| formula | symmetry | system | theory | remark | result | experiment |
|---|---|---|---|---|---|---|
| TiVGa₅ | No. 26 | - | PET-OMAD-S (machine-learned potential) | - | energy of formation -0.3 eV per atom | - |
| VNbMo₂O₁₀ | No. 99 | - | DFT-r2SCAN | - | net moment 0.0 μB per atom | - |
| Cs₄BiSbCl₁₂ | No. 164 | - | MACE-MPA-0 (machine-learned potential) | - | elastic constant C44 1.74 GPa | - |
| Bi₅AsSe₃Te₃ | No. 156 | - | rVV10 | - | elastic constant C44 26.64 GPa; Poisson's ratio (Hill average) 0.264 | - |
| AgCd₂CCl | No. 74 | Ima2 ordered phase | r2SCAN+D3(BJ)-ATM | - | energy of formation 0.2 eV per atom | - |
| GeSe | - | two-dimensional (2D) nanosheet, uniaxial strain of +1.6% in the sheet plane, transverse to the shortest primitive vector, no Poisson relaxation | DFT-PBEsol | doubtful | hole mass (harmonic mean over directions) 1.661 m_e | - |
| CSi5N8 | I-4 | - | PET-MAD-S 1.6 (machine-learned potential) | - | lowest optical phonon at the zone centre (negative if imaginary) 283.1 cm⁻¹ | - |
| Mo | - | - | DFT (LDA) | - | bulk modulus 291 GPa | bulk modulus = 272 GPa (body-centred cubic, XRD in diamond-anvil cell) |
| γ-Si₃N₄ | No. 227 | under biaxial strain of -0.75% in the (001) plane | DFT-PBEsol | doubtful | hole mass (harmonic mean over directions) 0.767 m_e | - |
| CsCl-type RbBr | No. 221 | - | DFT-PBEsol | - | density 4.057 g/cm³; mean distance to the nearest neighbour 3.529 Å; lattice constant a 4.075 Å; shortest distance from Rb to another atom 3.529 Å | RbBr (Fm-3m): density = 3.35 g/cm³ (single crystal, 300 K) |
| Ba₂TiSnO₆ | No. 38 | +0.8% uniaxial deformation along [001] | DFT-PBEsol | - | mean electron mass 0.43 electron masses | - |
| Rb₂CrF₆ | No. 225 | +3% equibiaxial strain in (001), other strain components zero | DFT-PBE | - | net moment 0.2 μB per atom | - |
| K2NiF4-type Sr₂SnO₄ | No. 139 | under biaxial strain of +2.4% in the (100) plane | SevenNet-0 (machine-learned potential) | - | lowest optical phonon at the zone centre (negative if imaginary) 48.72 cm⁻¹ | - |
| SnCdO₂ | No. 99 | at the lattice parameters of SnZnO₂ | PBE+D3(BJ) | - | computed band gap 0.4 eV | - |
| Ga₃Al₂Sb₅ | No. 160 | - | HSEsol | - | computed smallest direct gap 1.048 eV | Al0.4Ga0.6Sb (alloy, F-43m): band gap = 1.16 eV (300 K, cast ingot, p-type 8.6e17 to 2.8e18 cm-3, optical) |
| Ni₃PdGe₄ | No. 6 | - | PW91 | - | density of states within about 0.2 eV of the Fermi level 0.318 states/eV per atom | - |
| HfMoN₂ | No. 187 | under biaxial strain of +2.4% in the (11-20) plane | DFT-PBE | - | density of states within about 0.2 eV of the Fermi level 0.391 states/eV per atom; mean in-plane stress, positive in tension 14.39 GPa | - |
| HfWNb₂Si₄ | No. 6 | - | DFT-PBE | - | mean distance from the Nb site to its 7 nearest neighbours 2.668 Å | - |
| Cu₃GeO₄ | No. 8 | at the lattice parameters of Sn₃GeO₄ | rVV10 | - | density of states within about 0.2 eV of the Fermi level 0.773 states/eV per atom; spin polarisation near the Fermi level 2.59 %; largest spin moment on one atom 0.091 μB | - |
| Zr4CN3 | Cmmm | +1.5% biaxial strain in the (001) plane, other dimensions held | DFT-PBE | - | mean distance to the nearest neighbour 2.325 Å; shortest distance from N to its first shell of neighbours 2.331 Å; longest distance from N to its first shell of neighbours 2.373 Å | - |
| In₃Al₄P₃As₄ | No. 160 | +0.8% uniaxial deformation along [0001] | DFT-r2SCAN | - | energy relative to the unstrained cell 0.614 meV/atom; uniaxial stress, positive in tension 1.022 GPa | - |
| Rb₂KCo₂O₄ | No. 43 | - | PBE+U | - | net moment 0.1 μB per atom | - |
| TiHfCN | Cm | +1.5% uniaxial strain along [010], other dimensions held | DFT-r2SCAN | - | density of states within about 0.4 eV of the Fermi level 0.276 states/eV per atom | - |
| FeB-type TiSi | Pnma | +1% uniaxial strain along [010] | DFT (LDA) | - | lattice constant a 6.379 Å; lattice constant b 3.629 Å; lattice constant c 4.923 Å; density 4.426 g/cm³; mean distance to the nearest neighbour 2.456 Å; shortest distance from Si to its first shell of neighbours 2.387 Å | TiSi (Pnma): a = 6.55, b = 3.64, c = 4.99 Å (published cell of synthetic TiSi, on the paper's own axes); unstrained TiSi (orthorhombic, Pnma): density = 4.34 g/cm³ (printed as specific gravity) |
| Hf2ZrTiS8 | P-42m | at 7.5 GPa | DFT-PBE | doubtful | hole mass (harmonic mean over directions) 0.839 m_e | - |
| Mn₂AuIn | No. 123 | - | DFT-r2SCAN | - | density of states within about 0.4 eV of the Fermi level 0.409 states/eV per atom; largest spin moment on one atom 4.037 μB | - |
| CrB-type CaSi | - | external pressure of 2 GPa | DFT-r2SCAN | doubtful | mean Fermi velocity 3.682 10⁵ m/s | - |
| TaNb₃VN₅ | No. 160 | external pressure of 4 GPa | DFT-PBEsol | - | volume 10 Å³ per atom | - |
| Bi₄Se₃Te₃ | No. 6 | - | PBE+D3(BJ) | - | mean distance from the Bi site to its first shell of neighbours 3.067 Å | - |
| Ga₂Al₅As₇ | No. 5 | C2 atomic arrangement with 48% mixed pairs | MACE-MPA-0+D3(BJ) (machine-learned potential) | - | lowest optical phonon at the zone centre (negative if imaginary) 81.67 cm⁻¹ | - |
| Ga₅P₄As | No. 160 | under uniaxial strain of +1.6% in the [1-100] direction, other dimensions fixed | DFT-PBEsol | - | mean electron mass 0.19 electron masses | - |
| Ni | No. 139 | - | DFT-PBE | - | volume 11 Å³ per atom | Ni (Fm-3m): volume = 10.94 Å³/atom (293 K, diffraction) |